DFT results

We ran r²SCAN on coloradoite (mercury telluride) (under biaxial strain of +0.5% in the (110) plane) and found that its average volume per atom is 36 Å³/atom. Measurements on unstrained HgTe (F-43m) find a volume of 33.85 Å³/atom (diffraction). When the Mg-Nb-Zr compound Mg2Nb2Zr (space group I4/mmm) (lattice parameters set to Mg2Hf2Zr values) is calculated with r²SCAN (remark: without LO-TO splitting), the maximum zone-center phonon frequency (no LO-TO splitting) is 225 cm⁻¹. When B19 VPt is calculated with r²SCAN (remark: without LO-TO splitting), the maximum zone-center phonon frequency (no LO-TO splitting) is 260 cm⁻¹. We ran PBEsol+D4 on AuIn3As2Te2 (space group P-4m2) (P = 8 GPa) (remark: without LO-TO splitting) and found that its maximum zone-center phonon frequency (no LO-TO splitting) is 253 cm⁻¹. We ran r2SCAN+rVV10 on ordered Ta0.75Nb0.25Se2 (space group R-3m) and found that its mean density of states in a window of roughly ±0.4 eV centred on E_F is 0.487 states/eV per atom. When KZrAsO5 (space group C2/c) is calculated with r²SCAN, the low-frequency dielectric constant is 17. We ran WC on ordered Mg0.5Zn1.5OS (space group Pmm2) (remark: doubtful: it includes the strain energy of another functional's geometry) and found that its ΔE_mix vs. Pmmn Mg2OS and Pmmn Zn2OS is -43.48 meV per atom. When ordered Hf0.25Zr0.5Ti0.25O2 (space group Pm) (under biaxial strain of +1% in the (001) plane) is calculated with r²SCAN, the energy relative to the unstrained structure is 1.233 meV per atom and the mean in-plane stress (negative in compression) is 0.997 GPa. We ran DFT-LDA on chalcopyrite beryllium silicon nitride (under biaxial strain of +2% in the (110) plane) and found that its theoretical VBM–CBM gap is 3.5 eV. We ran HSE06+D3 on tin(IV) fluoride (SnF4) (space group I-43m) (P = 6 GPa) (remark: without LO-TO splitting) and found that its maximum zone-center phonon frequency (no LO-TO splitting) is 619 cm⁻¹. When the Ta-Cr-Mn-Fe compound Ta2CrMn2Fe (space group C2/m) is calculated with GGA-PBEsol, the mean density of states in a window of roughly ±0.2 eV centred on E_F is 1.305 states/eV per atom, the spin polarization near E_F is -11.98 %, the Voigt–Reuss–Hill shear modulus is 93.11 GPa, the Young's modulus (Voigt–Reuss–Hill average) is 248.5 GPa, the maximum local spin moment is 1.134 Bohr magnetons and the VRH Poisson's ratio is 0.335. When Pb6SSe5 (space group C2/m) (under biaxial strain of -0.5% in the (100) plane) is calculated with HSE, the cell length a is 7.547 angstrom, the b-axis lattice constant is 12.96 angstrom, the cell length c is 7.482 angstrom, the density is 8.032 g/cm3, the mean nearest-neighbour (NN) spacing is 3.032 angstrom and the distance from selenium to the closest atom in its first coordination shell is 3.058 angstrom. We ran r2SCAN+D3(BJ)-ATM+SOC on the Mg-Au-Al compound Mg3Au4Al (space group P4/mmm) and found that its ΔE_f is -0.6 eV per atom. When Ga2AlP2Bi (space group I-4m2) is calculated with GGA-PBEsol, the lowest ω_opt(Γ) (< 0 if imaginary) is 42.43 cm⁻¹. We ran r2SCAN0+SOC on Ba4SeS2Te (space group Pmmm) (+1% uniaxial strain along [001]) and found that its theoretical lowest direct bandgap is 3.340 eV. When Zr3In (space group Pmmm) is calculated with HSE, the theoretical VBM–CBM gap is 0.0 eV. When VRuAuZn (space group F-43m) is calculated with HSE, the mean density of states in a window of roughly ±0.2 eV centred on E_F is 0.188 states/eV per atom, the spin polarization near E_F is 32.98 % and the maximum local spin moment is 1.812 Bohr magnetons. We ran HSE on Li2Mg2InGaO6 (space group C2) and found that its ΔE_f is -2.2 eV per atom. When Sc2SbBi (space group P6_3/mmc) (P = 4 GPa) is calculated with r2SCAN+SOC, the average volume per atom is 25 Å³/atom. When MgNbVO2F8 (space group Cm) (+1.2% strain applied along the [100] axis) is calculated with r2SCAN+rVV10, the average volume per atom is 15 Å³/atom. We ran r²SCAN on MgCu2GeSe4 (space group I-42m) (+3% strain applied along the [001] axis) and found that its average volume per atom is 23 Å³/atom. We ran GGA-PBEsol on ordered In0.75Ga0.25Bi (space group P-43m) and found that its ΔE_f is 0.1 eV per atom. When Y2MnV3Al4C2 (space group Fmmm) is calculated with r2SCAN+rVV10 (remark: not the ground state), the total magnetic moment per atom is 0.3 μB/atom. When the cesium silver rhodium fluoride CsAg2RhF6 (space group R-3) (+1.6% strain applied along the [11-20] axis) is calculated with r²SCAN, the average volume per atom is 18 Å³/atom.